First-principles data

silver subfluoride (Ag$_{2}$F) [#164] | anisotropic Eliashberg theory in PBEsol | superconducting transition temperature from anisotropic Eliashberg theory: 0.0 K [measured: superconducting temperature = 0.066 K (hexagonal)]
Ba$_{2}$H$_{2}$S [#164] | r²SCAN | formation energy: -1.33 eV/atom
RbVMoO$_{6}$ [#9] | r2SCAN, of the electrons alone, at long wavelengths | optical refractive index: 2.146 | birefringence magnitude: 0.246
Li5Nb5W3O24 [R3] | r²SCAN | formation energy: -2.62 eV/atom
Ca$_{2}$SbI [#141] | r²SCAN | electron band mass: 0.37 m_0
Li4SrAs2 [R-3m] | HSE06 | theoretical direct band gap: 2.12 eV
BaB$_{2}$O$_{4}$ [#60] | r²SCAN | volume per atom: 14.1 Å^3/atom [measured: BaB2O4 (R3c): volume = 13.88 Å³/atom (223 K, diffraction)]
Ag$_{3}$CuI$_{3}$Br [#160] | DD-r2SCANH with spin-orbit coupling | minimum direct energy gap less the fundamental gap with the dielectric-dependent hybrid DD-r²SCANH: 0.00 eV
YMoSbO6 [Pca21] | PBEsol | minimum principal piezoelectric strain coefficient for a field along the polar axis: -6.5 pC/N | maximum thickness-shear mode (TSM) coupling k²: 8.6 % | max. clamped-film piezoelectric constant e31,f: 1.67 C/m² | highest thin-film figure of merit for energy harvesting (e31,f²/ε): 12.3 GPa
TaO$_{2}$(OH)·H$_{2}$O [#7] | r2SCAN+rVV10 | formation energy: -1.93 eV/atom
zincblende GeSi | r²SCAN | formation energy: 0.01 eV/atom
SrGaH5 [P21] | HSE06 | theoretical band gap: 2.80 eV
Ca$_{2}$MgTeO$_{6}$ [#148] | r²SCAN | volume per atom: 11.7 Å^3/atom
monoclinic LaBiOS$_{2}$ | r²SCAN | clamped-ion dielectric permittivity ε(∞): 10.22
La3YI2O12Cl2 [P21212] | r²SCAN | volume per atom: 15.7 Å^3/atom
BaSbH [Imm2] | r2SCAN+rVV10 | total magnetic moment per atom: 0.00 Bohr magnetons per atom
CeThC$_{2}$ [#166] | r²SCAN | theoretical band gap: 0.00 eV
Hg3TiMoO2F8 [P-1] | r²SCAN | density: 5.95 g/cm3 | signed distance to the hull of all other phases (positive above): 2 meV/atom | cohesive energy (E$_{coh}$): 4.04 eV/atom
NaTlS$_{2}$ [#140] | r²SCAN | density: 5.20 g/cm3 | signed distance to the hull of all other phases (positive above): 44 meV/atom | cohesive energy (E$_{coh}$): 2.92 eV/atom
NaCaLaH$_{6}$ [#174] | r2SCAN+rVV10 | formation energy: -0.60 eV/atom
Sc3InO [Pm-3m] | r²SCAN | formation energy: -1.61 eV/atom
BaHg$_{2}$In$_{6}$ [#123], wavelength: 633, thickness: 10 | PBEsol, from the optical spectrum | Drude plasma frequency: 5.17 eV
KSn2SbTe4 [R-3m] | r2SCAN+rVV10 | density: 5.62 g/cm3 | cohesive energy (E$_{coh}$): 3.04 eV/atom
BaAg$_{2}$Bi$_{2}$ [#11] | r2SCAN+rVV10 | density: 8.91 g/cm3 | signed distance to the hull of all other phases (positive above): 17 meV/atom | cohesive energy (E$_{coh}$): 3.20 eV/atom | DOS at E$_{F}$: 0.38 per eV per atom